Computed values

At the r2SCAN+rVV10 level, Ga₂MgTe₂Se₂ (space group P1) shows an atomic volume of 28.5 Å³/atom.

At the r2SCAN level, SrGeO3 (space group P21/c) shows an atomic volume of 14.8 Å³/atom. In experiments on SrGeO3 (C2/c), the volume is 15.91 Å³/atom (293 K, diffraction).

At the r2SCAN+rVV10 level, Ga₇InSb₈ (space group F-43m) shows an atomic volume of 29.2 Å³/atom.

At the r2SCAN+rVV10 level, HfLi₂Rb₂Se₄ (space group C2/m) shows an atomic volume of 25.1 Å³/atom.

At the r2SCAN level, Sc2Pd3Al (space group P-3m1) shows an atomic volume of 16.6 Å³/atom.

At the r2SCAN+rVV10 level, TmTl₂RbI₆ (space group R3) shows an atomic volume of 45.9 Å³/atom.

According to r2SCAN, GaFe₃Ti₂ (space group P6₃/mmc) has an atomic volume of 13.5 Å³/atom.

At the r2SCAN+rVV10 level, Bi₄Mg₂Sr₃ (space group C2/m) shows an atomic volume of 33.1 Å³/atom.

At the r2SCAN+U level, CoCdNa₂O₄ (space group I-4) shows an atomic volume of 12.9 Å³/atom.

According to r2SCAN, RuYLiH₆ (space group F-43m) has an atomic volume of 8.9 Å³/atom.

At the r2SCAN level, Ni₄NbMg (space group F-43m) shows an atomic volume of 12.6 Å³/atom.

According to r2SCAN, Cu₃Zr₂ (space group P4/nmm) has an atomic volume of 16.1 Å³/atom.